Calculated properties

formula & symmetry & case & observed & functional & E_form [eV atom⁻¹] \\
\hline
Mg4Ta6Mo6In2C9 & C2/m & - & - & r2SCAN & -0.38 \\
Pb2PtSn3O12 & P2/c & - & - & r2SCAN+rVV10 & -1.40 \\
Y7ZnS5 & Cmcm & - & - & r2SCAN & -1.83 \\
Mg8Zr16N24H & P1 & no spin & - & r2SCAN & -1.67 \\
Co2Ni2Pt5 & C2/m & - & - & r2SCAN & -0.11 \\
Ti2Si2SbAs & P4mm & - & - & r2SCAN & -0.55 \\
Pd4Ag3Hg & Amm2 & - & - & r2SCAN & -0.11 \\
Mg7Be8InS16 & P-4 & - & - & r2SCANh & -1.32 \\
Nb3AlC2 & P63/mmc & - & - & r2SCAN & -0.64 \\
RbCu2Al3O6 & R-3m & - & - & r2SCAN & -2.32 \\
Ba4GeO3 & P21/m & - & - & r2SCAN & -2.19 \\
Ba7Ga2Bi & Cmc21 & - & - & r2SCAN+rVV10 & -0.47 \\
Na2Ti2O5 & C2/m & - & Na2Ti2O5 (orthorhombic): formation enthalpy -2513.7 kJ/mol (298 K) & HSE06 & -2.73 \\
CsPd2Si2 & I4/mmm & - & - & r2SCAN & -0.35 \\
CuAlS2 & Pna21 & - & - & r2SCAN+rVV10 & -0.96 \\
BiTe & Pm & - & BiTe (P-3m1): formation enthalpy -34 kJ/mol (298 K, EMF of concentration cells) & r2SCAN+rVV10 & -0.18 \\
LiGdHg10Se4S8 & P1 & - & - & r2SCAN+rVV10 & -0.47 \\
Tl4Sr8Nb11MoO39N & P1 & - & - & r2SCANh & -2.83 \\
TcZn3In8Sn4P16 & P-4m2 & - & - & r2SCAN & -0.26 \\
α-MoB & - & - & formation enthalpy -103.9 kJ/mol (powder, 298 K) & r2SCAN & -0.53 \\
TaGeSi & P4/nmm & - & - & r2SCAN & -0.29 \\
NaLiAl3SbTe4 & Imm2 & - & - & r2SCAN+rVV10 & -0.67 \\
β-Y2Si2O7 & C2/m & - & - & PBE0 & -3.39 \\
Ti3TaC4 & Pm-3m & - & - & r2SCAN & -0.94 \\